Simulation summary

Mo₂S₂Se₄W in Cm
functional: PBE+D3(BJ)
remark: doubtful
electron effective mass m*: 0.57 m₀

AuMn in Pm-3m, neutral missing manganese atom, 32-atom supercell, Mn-rich conditions
functional: MACE-MPA-0 (machine-learned potential)
defect formation energy: 0.52 eV

ordered Cd₀.₅Zn₀.₅Se in P3m1, (11-20) surface plane, 4.2-Å-thick slab
functional: PBE
electron affinity χ: 3.63 eV

ordered GeS₀.₅Se₀.₅, aluminum substituting for germanium (next to 2 S and 1 Se) in a sheet, doped with 25% aluminum
functional: PBEsol
remark: doubtful: the moment doesn't fit the electron count, so bands are partly filled on this k-mesh
theoretical ε(lowest unoccupied) − ε(highest occupied): 0.000 eV

Sc2InAlN4 in Pmm2
functional: B3LYP
theoretical widest gap in the density of states around E_F: 2.804 eV
theoretical ε(lowest unoccupied) − ε(highest occupied): 2.804 eV

Mo2S3Se in Pmm2
functional: HSE06
theoretical widest gap in the density of states around E_F: 1.284 eV
theoretical ε(lowest unoccupied) − ε(highest occupied): 1.284 eV
experiment: Mo2S3Se (alloy, P63/mmc): optical gap 1.79 eV (1 layer, photoluminescence)

Al₉Pt₂ in P2₁/c
functional: WC
remark: doubtful: it includes the strain energy of another functional's geometry
formation enthalpy: -0.46 eV atom⁻¹

AgBiSCl2 in Cmcm, (100) surface, 6.0 Å film
functional: PBE
theoretical band-gap energy: 1.73 eV

CaFI in P6₃/mmc, (11-20) surface plane, 8.3-Å-thick slab
functional: PBE
electron affinity χ: 2.19 eV

Cd₂HgSeTe₂ in I-4m2, (100) surface plane, 4.6-Å-thick slab
functional: revPBE+D3
remark: doubtful: it includes the strain energy of another functional's geometry
surface formation energy: 0.28 J/m^2

GeO₆Ti₂ in C2
functional: r2SCAN
remark: doubtful: the cell and its end members may not have kept one structure
mixing energy relative to TiO₂ and GeO₂ in the P3221 structure: -1.246 meV atom⁻¹

C₆Si₅Sn in P3m1, phosphorus substituting for silicon (site 5 of 5), site fraction 1/15
functional: RPBE
remark: doubtful: it includes the strain energy of another functional's geometry
ΔE_sub: 2.24 eV

calcite-type GaBO3 in R-3c, neutral B vacancy, 40-atom cell, from the pure elements
functional: PBE
remark: doubtful: it includes the strain energy of another functional's geometry
defect formation energy: 10.18 eV

α-V2O5 in Pmmn, sheet, 1 layer
functional: PET-OMat-S+D3(BJ) (machine-learned potential)
energy of cleavage: 0.43 J/m^2

Se₅Te in P1, neutral missing selenium atom (site 2 of 5), 30-atom supercell, Te-rich conditions
functional: PBEsol+D3(BJ)
remark: doubtful: it includes the strain energy of another functional's geometry
defect formation energy: 1.61 eV

ordered Ge₁.₅Si₁.₅N₄ in Cc
functional: PET-OMat-S+D3(BJ) (machine-learned potential)
shear modulus (VRH average): 107.7 GPa
Hill-averaged Young's modulus: 272.6 GPa

beta-GaSe in P6₃/mmc, two-dimensional structure, thickness of 2 layers
functional: r2SCAN+D3(BJ)
electron affinity χ: 3.77 eV
experiment: GaSe (phase not stated): electron affinity 3.35 eV

Co₄Ni₃Si₄V in Pm, copper substituting for cobalt (site 4 of 4), doped with 12.5% copper
functional: LDA
electronic density of states near the Fermi level (within about 0.4 eV): 0.789 states/eV per atom

α-cristobalite O₂Si, (100) surface plane, 10.2-Å-thick slab
functional: HSE06
ionization potential (IP): 8.26 eV
experiment: O2Si (amorphous): ionisation energy 9.4 eV

ordered ZnS₀.₂₅Se₀.₅Te₀.₂₅ in P3m1, (11-20) surface plane, 10.2-Å-thick slab
functional: PBEsol
electron affinity χ: 3.87 eV

cubic SrF2 in Fm-3m, (111) surface, 16.6 Å film
functional: PBEsol
electron affinity χ: 1.24 eV

HfTaSe4 in P-3m1, neutral Hf-on-Ta antisite, 24-atom cell
functional: LDA
electronic density of states near the Fermi level (within about 0.4 eV): 0.342 states/eV per atom

ordered TaWGe₀.₅Si₃.₅ in Imm2, neutral missing silicon atom (site 2 of 7), 24 atoms per supercell
functional: LDA
electronic density of states near the Fermi level (within about 0.4 eV): 0.383 states/eV per atom

BiHfPt in I4mm, (110) surface plane, 12.1-Å-thick slab
functional: PBE
remark: doubtful
electronic density of states near the Fermi level (within about 0.2 eV): 0.555 states/eV per atom

SbSe₄Ta in Cm, two-dimensional structure, thickness of 3 layers
functional: PBE+D3(BJ)
average nearest-neighbor distance: 2.616 angstrom
distance between the outermost atomic planes: 15.83 angstrom
mean spacing of neighbouring layers: 6.195 angstrom

SeTe in P2, neutral selenium-on-tellurium antisite (next to 1 Se and 1 Te), 24-atom supercell, Se-rich conditions
functional: r2SCAN+D3(BJ)
defect formation energy: -0.02 eV

PbSeSnTe in P4/nmm
functional: r2SCAN
a-axis lattice constant: 4.434 angstrom
unit cell dimension c: 12.59 angstrom
calculated density: 7.142 g/cm^3
average nearest-neighbor distance: 3.025 angstrom
shortest interatomic distance: 2.913 angstrom

ordered In₀.₅Ga₀.₅P in Pm, neutral missing gallium atom (site 3 of 3), 24 atoms per supercell
functional: PBEsol
mean outward relaxation of the nearest neighbours around the defect: -0.185 angstrom
greatest distance moved by any host atom: 0.279 angstrom

rock-salt MgO, (001) surface plane, 17.0-Å-thick slab
functional: HSEsol
theoretical min. direct gap: 5.041 eV
experiment: bulk MgO (magnesia, Fm-3m): band gap 7.8 eV

Hf₃S₄Se₂ in C2/m
functional: r2SCAN+D3(BJ)
formation enthalpy: -1.78 eV atom⁻¹

PdPtSi₂ in Pmc2₁, copper substituting for platinum, site fraction 1/8
functional: SevenNet-0 (machine-learned potential)
ΔE_sub: 1.23 eV

Mn3Ni2Si in Fd-3m, neutral Ni vacancy, 24-atom cell
functional: PBEsol
mean outward relaxation of the nearest neighbours around the defect: -0.042 angstrom
greatest distance moved by any host atom: 0.109 angstrom